Simulation summary

We ran rVV10 on ferric bromide (FeBr3) in R-3 (+2.4% biaxial strain in the (0001) plane) and found that its volume is 28.0 Å³/atom.

We ran HSE06@PBE on Zn2GeSiN4 in Pc (+3% biaxial strain in the (010) plane, other dimensions held) and found that its theoretical smallest direct gap is 3.649 eV.

We ran MS2 on AuLuGe in P63mc and found that its theoretical band gap is 0.00 eV.

We ran hybrid DFT (HSE06) on InScYN3 in P3m1 and found that its theoretical smallest direct gap is 3.196 eV.

We ran DFT-PBE on CdBi2S4 in I-42d (at 2 GPa) and found that its lattice constant a is 9.420 Å, its lattice constant c is 8.153 Å, its density is 6.047 g/cm³, its mean distance to the nearest neighbour is 2.631 Å, its shortest distance from Cd to its first shell of neighbours is 2.599 Å and its longest distance from Cd to its first shell of neighbours is 2.599 Å.

When ZnCdS2 in P-4m2 (-4.5% biaxial strain in the (001) plane, other dimensions held) is calculated with PET-MAD-S 1.6 (machine-learned potential), the energy relative to the unstrained cell is 43.29 meV/atom and the mean in-plane stress, positive in tension is -7.622 GPa.

When WNbSSe3 in P3m1 (+1% biaxial strain in the (0001) plane) is calculated with PBE+D3(BJ), the volume is 20.1 Å³/atom.

We ran DFT-PBEsol on Ge3Si3N8 in C2 (+3% biaxial strain in the (001) plane) and found that its longest distance from Si to its first shell of neighbours is 1.800 Å and its strain normal to the (001) plane is -1.755 %.

When AgCr3O6 in C2/m is calculated with PBE+U, the volume is 14.4 Å³/atom.

We ran MACE-MPA-0 (machine-learned potential) on TlKCl2 in P-3m1 and found that its bulk modulus is 16 GPa.

When zinc silicon nitride (ZnSiN2) in R3m is calculated with DFT-PBE, the mean electron mass is 0.20 m_e.

We ran DFT (LDA) on RuTaO4 in P21/c (+3.6% uniaxial strain along [001]) (remark: doubtful) and found that its density of states within about 0.4 eV of the Fermi level is 0.575 states/eV per atom.

We ran DFT (LDA) on CuPt-ordered Ga2AsSb in R3m and found that its energy of formation is -0.20 eV/atom.

We ran DFT-PBEsol on a 2D sheet of PtZrS2Se2 (remark: doubtful) and found that its electron affinity is 5.05 eV.

When SiSnO4 in Cmmm is calculated with RPBE, the energy of formation is -1.76 eV/atom.

We ran GLLB-SC on GeTiO4 in P-421m (+1.6% biaxial strain in the (001) plane) (remark: doubtful: the differences between the cells may be largely numerical noise or rounding) and found that its hole mass (harmonic mean over directions) is 2.340 m_e.

When AlTc2 in I4/mmm (-2.25% uniaxial strain along [001]) is calculated with PET-OMAD-S (machine-learned potential) (remark: without LO-TO splitting), the top optical phonon is 358 cm-1.

When SiGe in P-6m2 (-2% uniaxial strain along [11-20]) is calculated with rSCAN, the theoretical smallest direct gap is 0.791 eV.

We ran DFT-PBEsol on Si3CO8 in C2 (+0.75% biaxial strain in the (001) plane) and found that its hole mass (harmonic mean over directions) is 2.213 m_e, its energy relative to the unstrained cell is 0.411 meV/atom and its mean in-plane stress, positive in tension is 0.731 GPa.

When Ga2SeS in P63mc (-0.75% biaxial strain in the (0001) plane) is calculated with PBE+D3(BJ), the volume is 22.7 Å³/atom.

We ran DFT-PBE on LaAgOS in I-4m2 and found that its theoretical band gap is 0.34 eV.

When FeAgP in P-62m is calculated with DFT (LDA), the net moment is 0.87 μB/atom.

We ran PET-OMat-S (machine-learned potential) on VTaC in P3m1 and found that its volume is 12.5 Å³/atom.

When t-hafnium dioxide (-2% biaxial strain in the (110) plane) is calculated with WC (remark: without LO-TO splitting), the top optical phonon is 694 cm-1. In experiments on unstrained HfO2 (P21/c), the highest zone-centre phonon is 773 cm⁻¹ (Raman scattering).

When GeTi3O8 in P312 is calculated with DFT (LDA), the theoretical band gap is 3.50 eV.

When TiZrBa2Se6 in Pmm2 (at 1.5 GPa) is calculated with PET-OMat-S (machine-learned potential), the volume is 27.4 Å³/atom.

When TiHfPbSrO6 in Pmmm is calculated with DFT-PBE (remark: without LO-TO splitting), the top optical phonon is 784 cm-1.

When simple cubic bismuth in Pm-3m (started as P21/m) is calculated with DFT-PBEsol, the density of states within about 0.4 eV of the Fermi level is 0.605 states/eV per atom and the energy relative to the Pm-3m structure is -1.88 meV/atom.

We ran DFT-PBE on CuNi in Pm-3m and found that its mean Fermi velocity is 2.122 10⁵ m/s, its largest spin moment on one atom is 0.176 μB and its energy relative to the P-6m2 structure is 58.44 meV/atom.

When zinc telluride (ZnTe) is calculated with DFT-PBE, the lattice constant a is 6.180 Å, the density is 5.431 g/cm³, the mean distance to the nearest neighbour is 2.676 Å, the shortest distance from Zn to its first shell of neighbours is 2.676 Å and the longest distance from Zn to its first shell of neighbours is 2.676 Å. In experiments on it, a = 6.104 Å (zincblende, 298 K) and the density is 5.636 g/cm³ (zincblende).

When MnCuO2 in P-1 (at 1.5 GPa) is calculated with DFT (r2SCAN), the net moment is 0.00 μB/atom.

We ran PET-OMat-S (machine-learned potential) on zinc-blende indium(III) nitride and found that its volume is 16.1 Å³/atom. Experimentally, InN (P63mc) has a volume of 15.39 Å³/atom (diffraction).